Computed values

According to PBE+D3(BJ), MgZn₂O₃(100) surface (C2/m) (film thickness 8.9 Å) has a calculated Eg of 0.5 eV. Experimentally, MgZn2O3 (alloy, P63mc) has a band gap of 3.99 eV (film, optical transmission).

According to PBE+D3(BJ), CsCd₄P₃(11-20) surface (R-3m) (film thickness 6.5 Å) has an IP of 3.8 eV.